DFT results

We ran rVV10 on berthierite (FeSb2S4) and found that its formation energy per atom is -0.28 eV atom⁻¹. In experiments on it, the formation enthalpy is -256.2 kJ/mol (298.15 K, critical compilation of equilibrium and calorimetric data).

When CdI2-type GeI2 (space group P-3m1) is calculated with PBE0, the volume is 40.0 A^3/atom. In the lab, GeI2 (P-6m2) shows a volume of 32.94 Å³/atom (diffraction).

When hexagonal La2O3 (space group P-3m1) is calculated with SCAN, the volume is 16.3 A^3/atom. Experiment gives La2O3 (Ia-3) a volume of 18.62 Å³/atom (diffraction).

We ran GGA-PBE on δ-TaN and found that its formation energy per atom is -0.83 eV atom⁻¹. When TaN (phase not stated) is measured, the formation enthalpy is -58.2 kcal/mol (298 K).

When Tl2O (space group R-3m, no. 166) is calculated with r2SCANh, the a is 3.528 Å and the cell parameter along the c axis is 39.317 Å. Measurements on it find a = 3.516, c = 37.84 Å (anti-CdI2 polytype, rhombohedral).

When chalcopyrite CdSnAs2 is calculated with HSEsol, the volume is 27.5 A^3/atom.

When bcc Cr is calculated with HSE06+D3 (remark: in its own antiferromagnetic order), the net magnetic moment μ is 0.00 μB per atom.

We ran r2SCAN meta-GGA on kamiokite (Fe2Mo3O8) and found that its cohesive energy is 5.66 eV atom⁻¹.

When perovskite YTiO3 is calculated with HSEsol, the orientation-averaged shear modulus G is 81.6 GPa, the orientation-averaged Young's modulus is 216 GPa, the effective isotropic Poisson ratio is 0.324, the elastic tensor component C11 is 331 GPa, the elastic tensor component C12 is 170 GPa and the elastic tensor component C13 is 178 GPa.

We ran RPBE on alpha-Na3PS4 (remark: without LO-TO splitting) and found that its highest-frequency Γ mode without LO–TO splitting is 533 cm^-1. When Na3PS4 (P-421c) is measured, the highest zone-centre phonon is 570 cm⁻¹ (powder, 100 K, Raman).

When NbS2Cl2 (space group C2/m, no. 12) is calculated with SCAN, the a is 6.299 Å, the lattice constant b is 11.120 Å, the cell parameter along the c axis is 6.849 Å and the lattice parameter β is 110.97 deg. Experiment gives it a = 6.278, b = 11.091, c = 6.693 Å (crystal structure determination, on the paper's own axes).

We ran revPBE+D3 on CrCl3 (space group C2/m, no. 12) (remark: D3 may have made this false; in its own antiferromagnetic order) and found that its net magnetic moment μ is 0.00 μB per atom. Experimentally, CrCl3 (R-3) has a saturation moment per atom of 0.72 μB (in a saturating field, magnetometry).